Simulation summary

We ran r²SCAN on Be₂Ru (P6₃/mmc) and found that its a is 4.322 Å and its unit-cell edge length c is 7.018 Å.
When ordered LiBr₀.₅I₀.₅ (Cm) is calculated with HSE, the a is 14.36 Å, the cell parameter along the b axis is 4.348 Å and the unit-cell edge length c is 7.503 Å.
When germanium incorporated on the tin sublattice in CaGa₂Sn (Pnma) (sublattice concentration 1/8) is calculated with r²SCAN, the a is 7.258 Å, the cell parameter along the b axis is 4.569 Å, the unit-cell edge length c is 11.26 Å, the ⟨dNN⟩ (dopant site, 5-fold coordination) is 2.685 Å and the volume change per atom is -1.233 %.
We ran r²SCAN+D3(BJ) on 1T-TaTe₂ (P3̄m1) and found that its a is 3.696 Å, its unit-cell edge length c is 6.894 Å, its mass per unit volume is 8.879 g cm⁻³, its mean nearest-neighbour (NN) spacing is 2.788 Å and its mean layer spacing is 6.894 Å. When TaTe2 (P-3m1) is measured, a = 3.7 Å (film, 1 layer, RHEED at room temperature). When TaTe2 (monoclinic, C2/m) is measured, the density is 9.4 g/cm³ (298 K).
We ran r²SCAN on molybdenum incorporated on the titanium sublattice in gamma-TiAl (sublattice concentration 1/16) and found that its a is 2.803 Å, its unit-cell edge length c is 4.063 Å, its ⟨dNN⟩ (dopant site, 12-fold coordination) is 2.809 Å and its volume change per atom is -0.559 %.
When MgTe (P42/mnm) is calculated with r²SCAN, the a is 7.794 Å and the unit-cell edge length c is 4.640 Å.
We ran GGA-PBEsol on Pd₂Cu₇Sn₃ (Imm2) and found that its a is 3.836 Å, its cell parameter along the b axis is 11.55 Å, its unit-cell edge length c is 7.702 Å, its mass per unit volume is 9.862 g cm⁻³, its mean nearest-neighbour (NN) spacing is 2.683 Å and its mean Sn–neighbor distance (12 nearest neighbors) is 2.720 Å.
When Cr substituting for Ni in VNi3Se4 (P-43m) (1 in 12) is calculated with GGA-PBEsol, the a is 5.327 Å, the ⟨dNN⟩ (dopant site, 4-fold coordination) is 2.336 Å and the volume change per atom is 0.015 %.
We ran r²SCAN on Sc3Pd2Zn7 (C2/m) and found that its a is 8.941 Å, its cell parameter along the b axis is 5.169 Å and its unit-cell edge length c is 8.955 Å.
When La2Y4Sn3O2 (I4/mmm) is calculated with r²SCAN, the a is 4.700 Å, the unit-cell edge length c is 25.70 Å, the mass per unit volume is 5.977 g cm⁻³, the mean nearest-neighbour (NN) spacing is 2.657 Å and the shortest interatomic contact is 2.368 Å.
We ran r²SCAN on manganese incorporated on the tantalum sublattice (8-fold site) in Ta₃Ru₄Al (R3̄m) (sublattice concentration 1/12) and found that its a is 4.385 Å, its unit-cell edge length c is 21.60 Å, its ⟨dNN⟩ (dopant site, 8-fold coordination) is 2.713 Å and its volume change per atom is -0.655 %.
When copper incorporated on the aluminum sublattice in Ni₃ZnAl₂ (P4/mmm) (sublattice concentration 1/8) is calculated with r²SCAN, the a is 2.859 Å, the unit-cell edge length c is 8.516 Å, the ⟨dNN⟩ (dopant site, 8-fold coordination) is 2.473 Å and the volume change per atom is -0.667 %.